Measurements on CsSmGeSe4 (P212121) find a band gap of 2.2 eV (orthorhombic). When CsSmGeSe4 (P212121) is calculated with r²SCANh (remark: 4f levels left out), the theoretical band gap Eg is 2.7 eV.
We ran B3LYP on CCoTS (Cu2CoSnS4) (I-42m, No. 121) and found that its theoretical band gap Eg is 1.8 eV.
We ran B3LYP on Pr2Te4O11 (C2/c, No. 15) (on the r2SCAN structure) (remark: 4f levels left out) and found that its theoretical band gap Eg is 5.1 eV.
When Na2CdGe2S6 (Cc) (on the r2SCAN structure) is calculated with an optimally tuned hybrid with spin-orbit coupling, the theoretical band gap Eg is 4.2 eV.
When SrSn2Se4 (strontium tin selenide) (Fdd2, No. 43) (on the r2SCAN+rVV10 structure) is calculated with HISS (remark: it relaxed far from the starting structure), the theoretical band gap Eg is 2.1 eV.
When HoMnO3 (P63cm) is measured, the optical gap is 1.35 eV (powder, absorption edge). We ran HSE06+D3 on HoMnO3 (P63cm) (remark: 4f levels left out) and found that its theoretical band gap Eg is 2.7 eV.
We ran r²SCAN0 on BaNd2Ti3O10 (barium neodymium titanium oxide) (P21/m, No. 11) (remark: it relaxed far from the starting structure; 4f levels left out) and found that its theoretical band gap Eg is 5.1 eV.
We ran r²SCAN+rVV10, corrected for spin-orbit coupling on SrCd2Sb2 (strontium cadmium antimonide) (P-3m1, No. 164) and found that its theoretical band gap Eg is 0.2 eV.
When PbWO4 (I41/a) is measured, the band gap is 4.7 eV (thermoluminescence and photocurrent). When scheelite-type PbWO4 (I41/a) is calculated with HSE06, corrected for spin-orbit coupling, the theoretical band gap Eg is 4.3 eV.
We ran r²SCANh on cubic boron antimonide (on the r2SCAN structure) and found that its theoretical band gap Eg is 1.3 eV.
When K2Au2SnS4 (P-1) is measured, the band gap is 2.75 eV (triclinic). When K2Au2SnS4 (potassium gold tin sulfide) (P-1, No. 2) is calculated with HSEsol, the theoretical band gap Eg is 2.7 eV.
As measured, TlS (I4/mcm) has a band gap of 0.9 eV. We ran G₀W₀@HSE06 on tetragonal thallium monosulfide (I4/mcm, No. 140) (on the r2SCAN+rVV10 structure) and found that its theoretical band gap Eg is 1.5 eV.